Calculated properties

Compound	Symmetry	System	Functional	Remark	Result	experimental value
SrSc$_{2}$HfO$_{6}$	R$\bar{3}$, No. 148	-	evGW0@PBEsol	-	theoretical min. direct gap 6.979 eV	-
cadmium metastannate	R$\bar{3}$, No. 148	at 10 GPa	QSGW	-	theoretical min. direct gap 4.188 eV	CdSnO3 (ilmenite, R-3) at ambient pressure: band gap = 3.07 eV
Ga6Al2Se5S3	P3m1	+1.5% biaxial strain in the (0001) plane	r2SCAN+D3(BJ)	-	theoretical min. direct gap 1.524 eV	-
ordered Ga$_{0.25}$Al$_{0.75}$P	Pmm2, No. 25	-0.75% biaxial strain in the (100) plane	DD-RSH-CAM	-	theoretical min. direct gap 2.254 eV	-
BaAs$_{2}$O$_{6}$	C2/c, No. 15	-	DD-r2SCANH	-	theoretical min. direct gap 6.571 eV	-
Cs$_{2}$CdSnTeSe$_{3}$	Cm, No. 8	on the lattice of Cs2ZnSnTeSe3	optB88-vdW	-	theoretical min. direct gap 1.772 eV	-
TiSHCl	R3m, No. 160	-	B1WC	-	theoretical min. direct gap 2.442 eV	-
ordered Ba$_{0.5}$Sr$_{0.5}$Al$_{2}$O$_{4}$	P$\bar{3}$1m, No. 162	-	HSE	-	theoretical min. direct gap 6.205 eV	-
ordered Mg$_{0.4}$Hg$_{0.4}$Zn$_{0.2}$Te	I$\bar{4}$m2, No. 119	-	HSE	-	theoretical min. direct gap 1.365 eV	-
Hf$_{3}$Si$_{3}$N$_{8}$	R3, No. 146	-	HSE06@PBE	-	theoretical min. direct gap 4.085 eV	-
zirconium(IV) molybdate	P$\bar{3}$m1, No. 164	+2% uniaxial strain along [1-100], other dimensions held	rev-vdW-DF2	-	theoretical min. direct gap 3.157 eV	-
ordered Hf$_{0.5}$Ti$_{0.5}$S$_{1.5}$Se$_{0.5}$	Pm, No. 6	+1.5% biaxial strain in the (100) plane, other dimensions held	HSE06+D3	-	theoretical min. direct gap 1.109 eV; energy relative to the unstrained structure 4.321 meV per atom; average in-plane stress (σ$_{xx}$ + σ$_{yy}$)/2 (tensile > 0) 2.389 GPa	-
K$_{5}$PtCuO$_{2}$	P4/mmm, No. 123	-	HSE	-	theoretical min. direct gap 0.849 eV	-
ZnSnCl$_{6}$	R$\bar{3}$, No. 148	+3% biaxial strain in the (0001) plane, other dimensions held	DSH	-	theoretical min. direct gap 4.014 eV	-
ordered Ba$_{0.5}$Sr$_{0.5}$TiO$_{3}$	P4mm, No. 99	-0.8% biaxial strain in the (001) plane	r²SCAN	-	theoretical min. direct gap 2.703 eV	Ba0.5Sr0.5TiO3 (alloy, Pm-3m): smallest direct gap = 3.96 eV (film, optical transmittance)
TiRuRhAl	F-43m	-2.4% biaxial strain in the (110) plane	HSE	doubtful	theoretical min. direct gap 0.331 eV	-
LiBa$_{4}$Bi$_{3}$O$_{12}$	Im$\bar{3}$m, No. 229	on the lattice of LiBa4Ta3O12	GW (G0W0 from r2SCAN)	-	theoretical min. direct gap 2.559 eV; median of the optical transition energies 9.710 eV	-
P2Se3	P-3m1	-	vdW-DF3-opt2	-	theoretical min. direct gap 0.344 eV	-
K$_{3}$Ag$_{2}$AuAs$_{2}$	C2/m, No. 12	-2.4% biaxial strain in the (001) plane	r²SCAN	-	theoretical min. direct gap 1.027 eV	-
diindium trioxide	C2/m, No. 12	-	B3PW91	-	theoretical min. direct gap 2.410 eV	In2O3 (cubic, Ia-3): band gap = 2.8 eV (direct)
CsAs$_{4}$N$_{3}$O$_{6}$	P6/mmm, No. 191	-	r²SCAN	-	theoretical min. direct gap 3.706 eV	-
Pb2Ca2SbBiSe	I4mm	-	MS1	-	theoretical min. direct gap 0.593 eV	-
CaIn2O4	R-3m	on the lattice of SrIn2O4	DFT-LDA	-	theoretical min. direct gap 0.644 eV	unstrained CaIn2O4 (orthorhombic, Pnma): band gap = 3.88 eV (powder, diffuse reflectance)
Ba4SbBr5	C2/m	-	HSE	-	theoretical min. direct gap 2.354 eV; orientationally averaged effective hole mass (harmonic average) 1.495 m_e	-
C$_{10}$H$_{12}$N$_{2}$	P2$_{1}$/c, No. 14	-	DFT-LDA	-	theoretical min. direct gap 3.867 eV	-
CCl$_{3}$F$_{3}$Si	C2/m, No. 12	-	HSE06+D3(BJ)	-	theoretical min. direct gap 7.746 eV; orientationally averaged effective hole mass (harmonic average) 2.521 m_e	-
C13H6S12	P-1	at 0.5 GPa	WC	-	theoretical min. direct gap 1.026 eV	-
SnGe$_{4}$Si$_{7}$	Cm, No. 8	-	GGA-PBEsol	-	theoretical min. direct gap 0.154 eV	-
double perovskite strontium aluminum niobate	-	+2.4% uniaxial strain along [111]	GGA-PBEsol	-	theoretical min. direct gap 2.962 eV	-
PbSbSe2I	C2/m	at 1.5 GPa	HSE	-	theoretical min. direct gap 1.568 eV	-
Ag$_{5}$S$_{2}$Cl	C2/m, No. 12	-	QSGW	-	theoretical min. direct gap 3.500 eV	-
Cs$_{2}$Rh$_{2}$NiS$_{4}$	Cmme, No. 67	-1.6% biaxial strain in the (001) plane	HSE	-	theoretical min. direct gap 0.668 eV	-